First-principles data

Ge4S2SeTe (Pm) by DFT-LDA => calculated band gap 0.59 eV
hexagonal TlGaSSe (No. 187) by rVV10 => volume 27.4 Å³ per atom
cubic V3O4 (No. 227), -2.4% isotropic strain within the (001) plane by DFT (PBEsol) => density of states within about 0.4 eV of the Fermi level 0.841 states/eV per atom, spin polarisation near the Fermi level 58.99 %, largest spin moment on one atom 2.030 μB, energy relative to the unstrained cell 11.16 meV/atom, mean in-plane stress, positive in tension -4.830 GPa
monoclinic Sn2HfGeSi2N8 (No. 8), under uniaxial strain of -0.8% in the [001] direction by SevenNet-0+D3(BJ) (machine-learned potential) => energy relative to the unstrained cell 0.642 meV/atom, uniaxial stress, positive in tension -2.333 GPa
orthorhombic BaSrRu2O6 (No. 38), under uniaxial strain of +0.5% in the [001] direction by DFT (PBEsol) => lattice constant a 7.448 Å, lattice constant b 3.245 Å, lattice constant c 10.38 Å, density 6.928 g/cm³, mean distance to the nearest neighbour 2.109 Å, shortest distance from Ru to its first shell of neighbours 1.932 Å
tetragonal WCoSi2 (No. 123) by DFT (PBE) => formation energy -0.10 eV per atom
trigonal YGdO3 (No. 156), under uniaxial strain of +1% in the [1-100] direction by DFT (PBEsol) => mean transverse strain -0.421 %
η2-AlCu, +1.6% isotropic strain within the (100) plane by r2SCAN meta-GGA => calculated band gap 0.00 eV; vs expt.: unstrained AlCu (C2/m): band gap = 0 eV (metallic, no gap)
double perovskite Ba2NiWO6 by MACE-MPA-0 (machine-learned potential) => volume 13.8 Å³ per atom; vs expt.: volume = 13.12 Å³/atom (diffraction)
Te (C2/m) by DFT-LDA => bulk modulus 59 GPa; vs expt.: Te (P3121): bulk modulus = 23 GPa (298 K, isothermal)
KBiS2 (R-3m) by DFT (PBE) => lowest optical phonon at the zone centre (negative if imaginary) 61.94 cm⁻¹
rhombohedral AuGaTe2 (No. 166), 4 GPa by PET-OMat-S (machine-learned potential) => volume 23.6 Å³ per atom
tetragonal La2ZnVO6 (No. 123) by rSCAN => calculated band gap 0.00 eV
monoclinic Hf3ZrS6Se2 (No. 8) by PBE+D3(BJ) (remark: doubtful) => electron effective mass 0.54 electron masses
Sn2ZrHfO6 (P4/mmm) by DFT (PBEsol) (remark: doubtful) => hole mass (harmonic mean over directions) 0.394 m_e
tetragonal PbAl2ZrO6 (No. 121) by MACE-MPA-0 (machine-learned potential) => formation energy -2.69 eV per atom